Computed values

Task: estimate the DFT (PBEsol) result for lanthanum yttrium scandium oxide (LaYSc2O6) [Cm, #8] (+2.25% [100] uniaxial strain, lateral dimensions fixed).
Answer: calculated smallest direct gap 3.415 eV

In experiments on unstrained HfO2 (monoclinic, P21/c), the smallest direct gap is 5.61 eV (powder, 300 K, diffuse reflectance).
Q: What does DFT (PBEsol) give for tetragonal hafnium oxide (biaxial ε∥ = -1.2%, (001) plane)?
A: The calculated smallest direct gap is 4.668 eV.

Task: estimate the DFT (PBE) result for HfSiO4 (hafnium silicate) [Pmc21, #26].
Answer: calculated smallest direct gap 5.029 eV

Q: What does HSE06@PBE give for cesium gold sulfide (Cs4Au6S5) [P31m, #157] (+1.5% uniaxial strain parallel to [0001])?
A: The calculated smallest direct gap is 3.165 eV.

Task: estimate the B3LYP result for CdHfO3 (cadmium hafnate) [Cm, #8].
Answer: calculated smallest direct gap 4.068 eV

Q: What does r²SCAN+rVV10 give for indium gallium aluminum oxide (In2GaAlO6) [P-6m2, #187] (+3% uniaxial strain parallel to [11-20])?
A: The calculated smallest direct gap is 2.927 eV.

When BaS (NaCl type, Fm-3m) at ambient pressure is measured, the smallest direct gap is 3.94 eV (single crystal, 2 K, direct gap at X point).
Task: estimate the GW (G0W0@LDA) result for rock-salt BaS [Fm-3m] (at 3 GPa).
Answer: calculated smallest direct gap 3.611 eV

Task: estimate the r2SCAN meta-GGA result for Pb2ZrTiO6 [P4mm].
Answer: calculated smallest direct gap 2.791 eV